DFT results

Q: What does rev-vdW-DF2 give for tetragonal CaAl2Te4 (I422)?
A: The volume is 31.8 Å³/atom.

Q: What does PET-MAD-S 1.6 (machine-learned potential) give for orthorhombic Li2HgSiSe2Te2 (Fmm2) (+1.2% shear deformation between [010] and [100])?
A: The lowest optical phonon at the zone centre (negative if imaginary) is 27.25 cm⁻¹.

Q: What does HSE give for cubic ordered CsSr0.5Ca0.5Cl3 (Fm-3m)?
A: The energy of formation is -2.43 eV/atom.

Task: estimate the vdW-DF2 result for orthorhombic Hf4N4AtBr3 (Fmm2).
Answer: hole mass (harmonic mean over directions) 0.527 m_e and energy of mixing from HfNAt and HfNBr in the Pmmn structure -2.120 meV/atom

Q: What does DD-r²SCANH give for KN3 (R-3m)?
A: The calculated band gap is 7.77 eV.

Q: What does GGA-PBEsol give for rhombohedral BaCuGa2 (R-3m)?
A: The volume is 23.0 Å³/atom.

Task: estimate the r²SCAN result for rhombohedral Ni3C (R-3c) (remark: without LO-TO splitting).
Answer: top optical phonon 687 cm-1

Task: estimate the DFT-LDA result for hexagonal Y2S (P6_3mc).
Answer: density of states within about 0.2 eV of the Fermi level 0.768 states/eV per atom

Task: estimate the PET-OMat-S (machine-learned potential) result for rhombohedral WNi4 (R-3m).
Answer: shear modulus (Hill average) 57.65 GPa, Young's modulus (Hill average) 158.2 GPa, elastic constant C11 297.8 GPa, elastic constant C12 209.9 GPa, elastic constant C13 116.7 GPa and elastic constant C33 374.0 GPa
Experiment gives WNi4 (alloy, Fm-3m) a Young's modulus of 253 GPa (film, nanoindentation).

Q: What does GGA-PBEsol give for cubic Li3Ga (Fm-3m) (remark: doubtful: two programs disagree under PBEsol)?
A: The electron-phonon coupling constant λ is 0.592.

Q: What does HSE give for trigonal CaMg2N2O8 (P-3) (remark: without LO-TO splitting)?
A: The top optical phonon is 1178 cm-1.

Q: What does GGA-PBEsol give for tetragonal Ni3Pd (I4/mmm) (using the Pt3Pd cell parameters)?
A: The lowest optical phonon at the zone centre (negative if imaginary) is 58.63 cm⁻¹.

Task: estimate the HSE result for rhombohedral ordered Ga0.6Al0.4N (R3m).
Answer: calculated band gap 3.77 eV
Experimentally, Ga0.6Al0.4N (alloy, wurtzite, P63mc) has a band gap of 4.22 eV (film, 295 K, optical transmission).

Q: What does r²SCAN+rVV10 give for rhombohedral Mg7S2Se3Te2 (R3m)?
A: The mean electron mass is 0.24 m_e.

Q: What does r²SCAN give for monoclinic La3Y3Bi3Te2Se (Cm) (under 2 GPa pressure)?
A: The longest distance from Te to its first shell of neighbours is 3.229 Å and the change in volume is -3.110 %.

Q: What does GGA-PBEsol give for hexagonal PtZn2Si (P6_3/mmc) (remark: without LO-TO splitting)?
A: The top optical phonon is 338 cm-1.